compound  symmetry  case  functional  remark  atomic volume [Å3/atom]  experimental value
CaZr₀.₁₂₅V₀.₈₇₅O₃  #62  random alloy  r2SCAN+U  -  11  -
Au₀.₇₄₆Cu₀.₂₅₄  #225  random alloy  r2SCAN  -  16  -
YCr₀.₇₅Ti₀.₂₅O₃  #62  random alloy  r2SCAN+U  -  11  -
niobium arsenide  #187  -  r2SCAN  -  18  NbAs (I41md): volume = 17.39 Å³/atom (diffraction)
CaLaNiSi  #160  -  r2SCAN+rVV10  -  27  -
Ba₆AuN₂  #12  -  r2SCAN+rVV10  -  39  -
Sc₃AsSe₂  #71  -  r2SCAN  -  20  -
Cu₀.₀₆₇Pb₀.₉₃₃S  #225  random alloy  r2SCAN+rVV10  The cell didn't keep the structure that is given, since its atoms moved up to 1.3 Å from their sites, so its values are those of a distorted form  26  -
Sr0.75Ca1.25SiO4  P21/c  random alloy  r2SCAN  -  13  -
BaNiIn  #11  -  r2SCAN+rVV10  -  28  -
Pt₀.₂₅Zn₀.₇₅O  #186  random alloy  r2SCAN  The cell didn't keep the structure that is given, since its atoms moved up to 1.2 Å from their sites, so its values are those of a distorted form  12  -
In₀.₇₅Sc₀.₂₅NbO₄  #13  random alloy  r2SCAN  -  12  -
Mg₄Pd₃Au  #166  -  r2SCAN  -  16  -
Ag₂HfF₆  #189  -  r2SCAN  -  12  -
Au3SnP7  P21/m  -  r2SCAN  -  19  -
Lu₂Ti₀.₅Sn₁.₅O₇  #227  random alloy  r2SCAN  -  12  -
Ag1.5Cu1.5PS4  Pmn21  random alloy  r2SCAN  -  19  -
Bi₂O₂Te₀.₈₇₅Se₀.₁₂₅  #139  random alloy  r2SCAN  -  20  -
CrPSe₃  #11  -  r2SCAN+rVV10  -  22  -
ZrIr0.75Mn0.25Ge  Pnma  random alloy  r2SCAN  -  17  -
Mn₀.₂₅Mg₀.₇₅CuSb  #216  random alloy  r2SCAN  -  19  -
Ag₀.₅Cu₀.₅AlTe₂  #122  random alloy  r2SCAN+rVV10  -  29  -
In2Si1.8Ge0.2O7  C2/m  random alloy  r2SCAN  -  12  -
Ba2RhZn  P63/mmc  -  r2SCAN+rVV10  -  36  -